DFT results

We ran HISS on Cs2PbI2At2 (space group I4/mmm) (at 1.5 GPa) and found that its calculated band gap is 2.19 eV.

When TeO3 (space group R-3c) (-3% biaxial strain in the (11-20) plane) is calculated with evGW0@PBEsol, the calculated band gap is 3.82 eV. When unstrained TeO3 (VF3-type rhombohedral (phase I, beta-TeO3), R-3c) is measured, the band gap is 3.25 eV (powder).

When SrTiO3 (space group R-3) (+1.5% biaxial strain in the (10-10) plane) is calculated with optB88-vdW+U, the calculated band gap is 3.96 eV. As measured, unstrained SrTiO3 (cubic perovskite) has a band gap of 3.3 eV (stated as direct at zone centre).

We ran HSE on Ta2S5 (space group C2/c) and found that its calculated band gap is 0.99 eV.

When Y2O2Te (space group I4/mmm) (at 10 GPa) is calculated with WC, the calculated band gap is 1.16 eV.

When Au2MgSiO4 (space group C2/m) is calculated with HSE, the calculated band gap is 1.20 eV.

When Mg3HgTe4 (space group P-43m) is calculated with r²SCANh, the calculated band gap is 2.04 eV.

When Mg4Au4Al3Ga (space group P-43m) is calculated with HSE, the calculated band gap is 0.00 eV.

When LaPdGaAl (space group R3m) is calculated with HISS, the calculated band gap is 0.00 eV.

We ran HSE on TiCuAl2 (space group R3m) and found that its calculated band gap is 0.00 eV.

When B5N2P2As (space group Imm2) is calculated with r²SCAN+D4, the calculated band gap is 1.05 eV.

When ScPt2Zn (space group I4/mmm) (-2.25% uniaxial strain along [100]) is calculated with HSE, the calculated band gap is 0.00 eV.

When Al2SeS (space group Pmn21) is calculated with r²SCAN, the calculated band gap is 2.03 eV.

We ran HSE on AgCu3 (space group Pmmm) and found that its calculated band gap is 0.00 eV.

We ran HSE on SnSi3 (space group Pmmn) (-1.5% uniaxial strain along [010]) and found that its calculated band gap is 0.85 eV.

We ran evGW0@r²SCAN on CdHg2ZnTe4 (space group P-4m2) (+2% biaxial strain in the (110) plane) and found that its calculated band gap is 0.60 eV.

We ran GGA-PBEsol on Co2NiAl3 (space group C2/m) (-4.5% biaxial strain in the (001) plane, other dimensions held) and found that its calculated band gap is 0.00 eV.

When CoAl4 (space group I4/mmm) (+3.38% shear strain between [110] and [001]) is calculated with HSE, the calculated band gap is 0.00 eV.

When Rb2NaCaF6 (space group Fm-3m) (at 3 GPa) is calculated with DFT-LDA (remark: doubtful: a missing or small moment may come from starting with too little spin, or none), the calculated band gap is 0.00 eV.

When CuCl3 (space group C2/m) is calculated with r²SCAN+D3(BJ), the calculated band gap is 0.81 eV.

When CsRb3Se2 (space group P-4m2) (on the lattice of CsRb3S2) is calculated with r²SCAN, the calculated band gap is 2.23 eV.

We ran r²SCAN+D3(BJ)-ATM on SrClBr (space group R-3m) and found that its calculated band gap is 5.32 eV.

When MgLuNO (space group P4/mmm) (on the lattice of MgScNO) is calculated with HSE, the calculated band gap is 1.58 eV.

When CdSnPAs (space group I2_12_12_1) is calculated with HSE, the calculated band gap is 0.69 eV.